compound & space group & case & method & remark & calculated minimum direct band gap [eV] & measured \\
\hline
In3PAs2 & Pmm2 & biaxial ε_∥ = +2%, (001) plane & r2SCAN meta-GGA & - & 0.159 & unstrained In3PAs2 (alloy, F-43m): band gap = 0.7 eV (0 K, transmission edge and photoluminescence) \\
BAlP2 & P-4m2 & sheared by +1.5% between the [110] and [001] axes & HSE06@PBE & - & 1.459 & - \\
Ga3Al2BN6 & Cm & external pressure of 6 GPa & revPBE+D3(BJ) & - & 3.256 & - \\
TiO2 & Fd-3m & - & r2SCAN meta-GGA & - & 3.718 & TiO2 (anatase, I41/amd): smallest direct gap = 3.98 eV (experiment quoted from earlier work) \\
SnSeS & - & two-dimensional crystal, both in-plane lattice constants changed by +1.5% & HSE06@PBE & - & 1.791 & - \\
3R-tungsten disulfide & R3m & biaxial ε_∥ = -2.25%, (0001) plane & PBE+D3(BJ) & - & 2.283 & unstrained WS2 (3R, R3m): smallest direct gap = 2.06 eV (77 K, A exciton transition energy, exciton binding not added) \\
In4S3Se3 & P2/m & biaxial ε_∥ = +1.5%, (001) plane & HSE06+D3(BJ)-ATM & - & 1.021 & - \\
cubic perovskite cesium lead bromide & - & - & HSEsol & - & 2.373 & - \\
magnesium silicon nitride (MgSiN2) & P-6m2 & - & DFT (PBE) & doubtful: the gap is so narrow that the bands may be crossed or inverted & 0.478 & MgSiN2 (Pna21): smallest direct gap = 6.35 eV (film, optical transmittance) \\
zinc-blende SiGe & - & (110)-plane biaxial strain: +1.6%, cell clamped out of plane & PBE0@PBE & - & 2.690 & - \\
Sc2Se2Te & - & two-dimensional crystal & HSE03 & - & 1.784 & - \\
ScBa2BiO6 & P4/mmm & - & HSE06 hybrid DFT & - & 0.586 & - \\